Computed values

As2Te3 (C2/m) by CHGNet 0.3.0+D3(BJ) (machine-learned potential) → V/N 26.7 Å³/atom; vs experiment: volume = 28.47 Å³/atom (diffraction)
AlGa2N3 (Cmc2_1) by PBEsol → V/N 11.1 Å³/atom
SnSi3 (Fmm2) by PBEsol → V/N 25.2 Å³/atom
ordered SrHf0.5Zr0.5O3 (P4/mbm) by MACE-MPA-0 (machine-learned potential) → V/N 14.2 Å³/atom
AgAsO2 (C2) by PBEsol → V/N 16.2 Å³/atom
ordered Si0.5Ge2.5N4 (Pm) by r²SCAN → V/N 12.0 Å³/atom
ordered In0.5Ga1.5O3 (R3) by PBEsol → V/N 10.4 Å³/atom
MoO9ReW (P3m1) by MACE-MPA-0 (machine-learned potential) → V/N 14.1 Å³/atom